Simulation summary

LDA predicts that Cr₂Sn in I4/mmm has a mean atomic volume of 13 Å³/atom.
PET-MAD-S 1.6 (machine-learned potential) predicts that NbRhCoZn in I4̄m2 (at 20 gigapascals) has a mean atomic volume of 13 Å³/atom.
HSE06 predicts that Ga₃AlNAs₃ in Pm (biaxially strained by -0.5% in the (001) plane) has a mean atomic volume of 19 Å³/atom.
HSE06+D3(BJ) predicts that In₃GaSe₄ in R3m (under uniaxial strain of +1.6% in the [112̄0] direction) has a mean atomic volume of 27 Å³/atom.
r²SCAN predicts that VCoSi in F4̄3m has a mean atomic volume of 13 Å³/atom. As measured, VCoSi (Pnma) has a volume of 12.23 Å³/atom (293 K, diffraction).
LDA gives ScInAl2N4 in R-3m a mean atomic volume of 10 Å³/atom.
BLYP gives NaHg₂GaS₄ in I4̄2m a mean atomic volume of 27 Å³/atom.
SCAN+rVV10 gives CaFe2Si2 in I4/mmm (-2% uniaxial strain along [100]) a mean atomic volume of 15 Å³/atom.